First-principles data

TaCoRh [C2/m] by DFT-LDA => volume per atom 13.3 Å^3/atom
VFe4AlSi2 [R-3m, #166], -2.25% biaxial strain in the (10-10) plane by SevenNet-l3i5 (machine-learned potential) => lowest zone-centre optic mode frequency (negative when imaginary) 125.1 cm-1
Al2Sn2Si2O11 [P-1] by r2SCAN+D3(BJ) => reciprocal of the direction-averaged inverse hole effective mass 3.351 mₑ, VRH shear modulus G 26.19 GPa, VRH-averaged elastic modulus E 64.38 GPa, highest Γ-point phonon frequency of the simulation cell 1005 cm-1, Poisson's ratio (Voigt–Reuss–Hill average) 0.229
CdO [P3m1, #156] by DFT (r2SCAN) (remark: without LO-TO splitting) => highest Γ-point phonon frequency 465 cm-1; vs experiment: CdO (rocksalt, Fm-3m): highest zone-centre phonon 262 cm⁻¹ (infrared measurements)